Task: estimate the SOGGA result for the (100) face of RbSrCl3 (rubidium strontium chloride) (Pnma) (7.9 Å film).
Answer: E_vac − E_CBM 2.1 eV

Task: estimate the LDA result for Ca5Sc3 intermetallic (Cmmm).
Answer: cell volume per atom 30 Å³/atom

Task: estimate the LDA result for Al on the Ge site (site 3 of 3) in ordered Sn0.25Ge0.75Se0.25Te0.75 (Cm) (1 in 18) (remark: doubtful: it includes the strain energy of another functional's geometry).
Answer: energy of substitution -0.2 eV

In the lab, LiNb3O8 (P21/c) shows a volume of 11.39 Å³/atom (diffraction).
Q: What does SevenNet-0+D3(BJ) (machine-learned potential) give for LiNb3O8 (P21/c)?
A: The cell volume per atom is 12 Å³/atom.

Q: What does r²SCAN give for Pb on the Nb site in Mg4ZrNb3N8 (magnesium zirconium niobium nitride) (R-3m) (1 in 6)?
A: The energy of substitution is 6.4 eV.

Q: What does PBEsol give for AgPt3Cu2Al10 (Amm2)?
A: The formation energy is -0.4 eV per atom.

Task: estimate the r2SCAN+SOC result for the (100) face of TiTaSi (titanium tantalum silicide) (P4/nmm) (10.7 Å film) (remark: doubtful: it includes the strain energy of another functional's geometry).
Answer: surface energy 2.5 J/m^2

Task: estimate the PET-OMAD-S (machine-learned potential) result for BaY4In5 intermetallic (P4/mmm).
Answer: formation energy -0.5 eV per atom

Task: estimate the HSE06 result for Hf on the Al site in Al2ZnO4 spinel (1 in 16) (remark: doubtful: it includes the strain energy of another functional's geometry).
Answer: energy of substitution 2.8 eV

Task: estimate the vdW-DF-C09 result for a neutral As self-interstitial in Ga6NP2As3 (C2) (36-atom cell).
Answer: calculated ε(lowest unoccupied) − ε(highest occupied) 0.000 eV

Q: What does HSE06 give for the ordered Sr0.5Ca0.5CuP (11-20) surface (P-3m1) (8.0 Å film)?
A: The calculated bandgap energy is 1.3 eV.

Q: What does PBEsol give for Nb on the Sb site (site 3 of 3) in hexagonal Sb2Te (1 in 24)?
A: The average DOS within approximately ±0.4 eV of the Fermi level is 0.336 states/eV per atom.

Task: estimate the HSE06 result for the ordered In0.4Al0.6P (11-20) surface (R3m) (4.0 Å film).
Answer: ionization energy 6.2 eV

Task: estimate the PBEsol result for Ta on the Zr site in ZrIrGa5 intermetallic (P4/mmm) (1 in 4).
Answer: lattice parameter a 4.195 angstrom, unit-cell edge length c 6.623 angstrom, average bond length at the dopant site (14 nearest neighbors) 2.935 angstrom and change in average atomic volume -1.050 %

Task: estimate the r2SCAN+D3(BJ) result for Li4BaBi2 intermetallic (R-3m).
Answer: cell volume per atom 25 Å³/atom

Task: estimate the HSE06 result for Fe2Sc4SiGe3 (Cm).
Answer: net magnetization 0.5 μB/atom